When ordered In$_{0.5}$Al$_{0.5}$P$_{0.5}$As$_{0.5}$ (P3m1) is calculated with SevenNet-l3i5 (machine-learned potential), the volume is 25.1 Å³/atom.
We ran r2SCAN on FeGe$_{2}$ (C2/m) (remark: doubtful) and found that its volume is 14.5 Å³/atom.
We ran PET-OMAD-S+D3(BJ) (machine-learned potential) on hexagonal K$_{3}$Bi (P6$_{3}$/mmc) and found that its volume is 40.3 Å³/atom. Experiment gives it a volume of 45.17 Å³/atom (diffraction).
When Cs$_{5}$AuO$_{2}$Se (P4/mmm) is calculated with PBEsol, the volume is 36.3 Å³/atom.
We ran r2SCAN on ordered W$_{0.5}$Mo$_{0.5}$Ge$_{0.5}$Si$_{1.5}$ (P4mm) (biaxially strained by +0.75% in the (001) plane) and found that its volume is 14.0 Å³/atom.
When Ba$_{2}$HfSe$_{4}$ (P2$_{1}$/m) is calculated with PBEsol, the volume is 32.0 Å³/atom.
We ran SevenNet-l3i5 (machine-learned potential) on RbLiCuAs (P2$_{1}$/m) and found that its volume is 26.2 Å³/atom.
We ran r2SCAN on scheelite-type YVO$_{4}$ (biaxially strained by +1.2% in the (100) plane) and found that its volume is 12.0 Å³/atom. Experiment gives unstrained YVO4 (I41/amd) a volume of 13.28 Å³/atom (diffraction).
We ran PET-OMat-S (machine-learned potential) on Ir$_{3}$PdNi$_{4}$ (Pmm2) and found that its volume is 12.9 Å³/atom.
When Sc$_{6}$MoO$_{12}$ (R$\bar{3}$) is calculated with PET-OMat-S (machine-learned potential), the volume is 11.6 Å³/atom.
When Ni$_{2}$AuIn$_{2}$ (P3m1) (under an applied pressure of 16 GPa) is calculated with SevenNet-0 (machine-learned potential), the volume is 15.6 Å³/atom.
When MgPd$_{5}$Sn (P4/mmm) is calculated with HSE06, the volume is 16.9 Å³/atom.
When ordered K$_{0.5}$Rb$_{0.5}$SeO$_{4}$F (P1) is calculated with HSE06, the volume is 17.7 Å³/atom.
When ordered Ga$_{0.5}$Al$_{0.5}$BAs$_{2}$ (Amm2) is calculated with PET-OMat-S (machine-learned potential), the volume is 18.6 Å³/atom.
When AsTe (Fm$\bar{3}$m) is calculated with r2SCAN+D3(BJ), the volume is 25.2 Å³/atom.
We ran PET-OMat-S+D3(BJ) (machine-learned potential) on MgGa$_{2}$SSe$_{3}$ (P1) and found that its volume is 24.1 Å³/atom.
We ran r2SCAN on Cs2Rb2KCuAs2 (R-3m) and found that its volume is 36.0 Å³/atom.
We ran PBEsol on LaMnRuP$_{2}$ (I$\bar{4}$m2) and found that its volume is 16.2 Å³/atom.
We ran HSE06 on NaSbSe$_{2}$ (R$\bar{3}$m) and found that its volume is 25.7 Å³/atom.
We ran PET-OMat-S (machine-learned potential) on CoCu$_{2}$ (P$\bar{3}$m1) (biaxially strained by +1.5% in the (0001) plane) and found that its volume is 11.7 Å³/atom.
We ran PET-OMat-S (machine-learned potential) on NbAg$_{3}$ (P4/nmm) (uniaxial strain ε = -1% along [001]) and found that its volume is 17.8 Å³/atom.
When BaSr$_{2}$Sc$_{2}$O$_{6}$ (I4/mmm) is calculated with HSE06, the volume is 15.7 Å³/atom.
When Ba2SnGeO6 (P4/mmm) (+2.4% biaxial strain in the (001) plane) is calculated with rSCAN, the volume is 13.5 Å³/atom.
We ran WC on IrCoPb$_{2}$ (P4/mmm) and found that its volume is 18.2 Å³/atom.
We ran MS2 on SrNbNO$_{2}$ (P4/mmm) and found that its volume is 13.5 Å³/atom.
We ran PET-OMat-S (machine-learned potential) on PtSn4 (Ccce) (+0.5% uniaxial strain along [100]) and found that its volume is 24.9 Å³/atom. As measured, unstrained PtSn4 (Ccce) has a volume of 23.39 Å³/atom (diffraction).
We ran CHGNet 0.3.0 (machine-learned potential) on BaTa4C6 (P4/mmm) (+2% uniaxial strain along [110]) and found that its volume is 15.3 Å³/atom.
When orthorhombic Ti$_{3}$Sn (under an applied pressure of 12 GPa) is calculated with PBEsol, the volume is 16.0 Å³/atom.
We ran rev-vdW-DF2 on ordered VSe$_{0.25}$S$_{0.75}$Te (Cm) and found that its volume is 21.2 Å³/atom.
When MgSc2Ir (P4/mmm) (+0.5% biaxial strain in the (110) plane) is calculated with PET-OMAD-S (machine-learned potential), the volume is 19.8 Å³/atom.
We ran PET-OMat-S (machine-learned potential) on CoFe6Ni7 (P4/mmm) (at 1.5 GPa) and found that its volume is 11.0 Å³/atom.
We ran EAM (force field) on hcp Al (P6$_{3}$/mmc) and found that its volume is 17.0 Å³/atom. Measurements on Al (Fm-3m) find a volume of 16.60 Å³/atom (diffraction).